HfSi3C4 (space group P3m1), at 10 GPa | GFN1-xTB (tight binding) | calculated min. direct gap: 1.049 eV
InGa4AlN6 (space group Cm), +2% uniaxial strain along [100] | HSE06@PBE | calculated min. direct gap: 2.807 eV
ZrSc$_2$SrO$_6$ (space group R32) | HSE06 | calculated min. direct gap: 4.628 eV
LiCaSb (space group P4/nmm), +3% biaxial strain in the (001) plane, other dimensions held | PBE | calculated min. direct gap: 0.897 eV
GeCSi$_{10}$ (space group Cm), +3.38% shear strain between [010] and [001] | r2SCANh | calculated min. direct gap: 0.511 eV
Hg$_3$Mg$_2$O$_5$ (space group Imm2) | PBEsol0 | calculated min. direct gap: 1.409 eV
CdF$_2$, freestanding sheet | HSE06 | calculated min. direct gap: 5.905 eV
hydrophilite (CaCl$_2$) | PBEsol | calculated min. direct gap: 5.359 eV [experiment: band gap = 10.5 eV (single crystal, XPS and quantum yield)]
Sb$_2$S$_3$ (space group C2/m), +3% biaxial strain in the (001) plane | PBE0@PBE | calculated min. direct gap: 1.725 eV [experiment: unstrained Sb2S3 (Pnma): smallest direct gap = 1.72 eV (single crystal, direct, optical absorption)]
Si3Ge (space group P3m1), at 1.5 GPa | PBE | calculated min. direct gap: 0.768 eV
MgGe$_2$ZrO$_5$ (space group P3m1), +0.75% biaxial strain in the (0001) plane | HSE06@PBE | calculated min. direct gap: 2.639 eV
GaSb, at 4 GPa | GW (G0W0@PBE) | calculated min. direct gap: 0.973 eV [experiment: GaSb (cubic, F-43m) at ambient pressure: band gap = 0.72 eV (300 K)]
γ-Ge3N4 (space group Fd-3m), +2% uniaxial strain along [110] | PBE | calculated min. direct gap: 1.622 eV
SnHfPb$_2$O$_6$ (space group P4/mmm) | PBE0 | calculated min. direct gap: 4.327 eV
InTe (space group I4/mcm), +3% biaxial strain in the (001) plane | r2SCAN | calculated min. direct gap: 0.364 eV [experiment: unstrained InTe (tetragonal TlSe-type, I4/mcm): band gap = 0.4 eV (77 K, scanning tunnelling spectroscopy)]
GaSe, freestanding sheet | PBE | calculated min. direct gap: 1.917 eV
GaTlSSe, freestanding sheet | WC | calculated min. direct gap: 1.429 eV
TiHfC2 (space group R3m) | rev-vdW-DF2 | calculated min. direct gap: 0.310 eV
Hf$_2$SrCaO$_6$ (space group P4/mmm), at 12 GPa | GW (G0W0@PBE) | calculated min. direct gap: 5.806 eV
CaCdCo4O8 (space group F-43m), at 10 GPa | HSE06 | calculated min. direct gap: 3.799 eV
AuAsP$_2$O$_7$ (space group C2) | PBEsol0 | calculated min. direct gap: 4.819 eV
wurtzite CdSe | r2SCAN | calculated min. direct gap: 1.108 eV [experiment: band gap = 1.8 eV (hexagonal)]
ScLiNa$_2$F$_6$ (space group Fm$\bar{3}$m) | r2SCANh | calculated min. direct gap: 8.132 eV
GaSbSe$_3$, freestanding sheet | MS2 | calculated min. direct gap: 1.270 eV
MgBaLi$_2$AsPO$_8$ (space group P3) | HSE06 | calculated min. direct gap: 6.342 eV
AlGa$_6$InN$_8$ (space group P$\bar{4}$2m) | PBEsol | calculated min. direct gap: 1.445 eV
Zn$_2$HgCdS$_4$ (space group P3m1), +2% biaxial strain in the (0001) plane | r2SCAN | calculated min. direct gap: 1.112 eV
Sn$_5$CdS$_6$ (space group Pm), +1.5% biaxial strain in the (010) plane | HSEsol | calculated min. direct gap: 1.238 eV
ZnSe (space group P6$_3$mc), on the lattice of ZnS | PBE+D3 | calculated min. direct gap: 1.893 eV [experiment: unstrained ZnSe (zincblende, F-43m): band gap = 2.67 eV]
Ta$_2$CaO$_6$ (space group P4$_2$/mnm) | PBE | calculated min. direct gap: 2.606 eV
SnGe$_2$SiO$_8$ (space group C2/m), +3% biaxial strain in the (001) plane, other dimensions held | PBE0@PBE | calculated min. direct gap: 3.963 eV
AlBN$_2$ (space group R3m), +2% biaxial strain in the (0001) plane | PBE | calculated min. direct gap: 4.006 eV